{"formula": "two-layer pseudowollastonite (CaSiO3)", "sg": "C2/c", "xc": "optB88-vdW", "calculated band gap [eV]": 4.86}
{"formula": "zinc telluride", "sg": "P-3m1, No. 164", "xc": "LDA", "calculated band gap [eV]": 0.86, "expt.": "ZnTe (cubic, F-43m): band gap = 2.26 eV (300 K)"}
{"formula": "Sn2ZrSe6", "sg": "R-3, No. 148", "case": "lattice parameters set to TiSn2Se6 values", "xc": "r2SCAN+D3(BJ)", "remark": "doubtful: it relaxed to a cell whose proportions differ from the given one's by over 8%", "calculated band gap [eV]": 0.30}
{"formula": "Mg4Na2Cs2SbAs3", "sg": "I4mm, No. 107", "xc": "PBEsol", "calculated band gap [eV]": 0.88}
{"formula": "Ga2Ag2STe3", "sg": "P3m1, No. 156", "xc": "HSE06+D3(BJ)", "calculated band gap [eV]": 0.00}
{"formula": "Ga2AsSb", "sg": "P3m1, No. 156", "case": "2 GPa", "xc": "HSE06", "calculated band gap [eV]": 0.26, "expt.": "GaAs0.5Sb0.5 (alloy, F-43m) at ambient pressure: band gap = 0.81 eV"}
{"formula": "chalcopyrite ZnSiSb2", "case": "(100) biaxial strain, ε = +1%", "xc": "GLLB-SC", "calculated band gap [eV]": 0.91}
{"formula": "Zn2Cd4SeTe5", "sg": "P3m1", "case": "-3% biaxial strain in the (0001) plane", "xc": "r2SCAN50", "calculated band gap [eV]": 3.61}
{"formula": "V2ZrS3Se3", "sg": "P3m1, No. 156", "xc": "M06-SX", "calculated band gap [eV]": 0.00}
{"formula": "Al2ZnSiN4", "sg": "I-42m, No. 121", "xc": "evGW0@PBEsol", "calculated band gap [eV]": 4.76}
{"formula": "PbCdSSe", "sg": "P-6m2, No. 187", "case": "lattice parameters set to MgPbSSe values", "xc": "rVV10", "calculated band gap [eV]": 0.54}
{"formula": "wurtzite-derived Zn2PN3", "case": "(010) biaxial strain, ε = +1%", "xc": "PBEsol", "calculated band gap [eV]": 2.56, "expt.": "unstrained Zn2PN3 (Cmc21): band gap = 3.8 eV (powder, 295 K, diffuse reflectance)"}
{"formula": "Cd7S3SeTe3", "sg": "R3m, No. 160", "xc": "HSE06", "calculated band gap [eV]": 0.76}
{"formula": "In3Sc5N8", "sg": "Pmmm, No. 47", "xc": "AM05", "calculated band gap [eV]": 0.77}
{"formula": "GaCd3La4", "sg": "R-3m, No. 166", "xc": "HSEsol+SOC", "calculated band gap [eV]": 0.00}
{"formula": "BiScSb2Se2Te4", "sg": "Pm, No. 6", "case": "(010) biaxial strain, ε = +0.5%", "xc": "DD-RSH-CAM", "calculated band gap [eV]": 0.93}
{"formula": "B2PAs", "sg": "P-4m2, No. 115", "case": "(100) biaxial strain, ε = -0.75%", "xc": "DD-r2SCANH", "calculated band gap [eV]": 1.79}
{"formula": "Ta2HfSi6", "sg": "C222", "xc": "HSE06", "calculated band gap [eV]": 0.00}
{"formula": "Cd4RbP2As", "sg": "P4/mmm, No. 123", "case": "lattice parameters set to RbMg4P2As values", "xc": "HSE06", "calculated band gap [eV]": 0.92}
{"formula": "PbBrI", "sg": "C2/m, No. 12", "xc": "HSE06", "calculated band gap [eV]": 3.14}
{"formula": "AuPtCuMn", "sg": "Pmmm, No. 47", "case": "lattice parameters set to MnIrPtAu values", "xc": "AM05", "calculated band gap [eV]": 0.00}
{"formula": "GaAl4N5", "sg": "I4/m", "case": "+1% uniaxial strain along [001]", "xc": "LDA", "calculated band gap [eV]": 3.17}
{"formula": "ZrHfIr6", "sg": "P4/mmm", "xc": "HSE06", "calculated band gap [eV]": 0.00}
{"formula": "Te2Se", "sg": "R3m, No. 160", "case": "(0001) biaxial strain, ε = +2.4%", "xc": "evGW@r2SCAN", "calculated band gap [eV]": 0.46}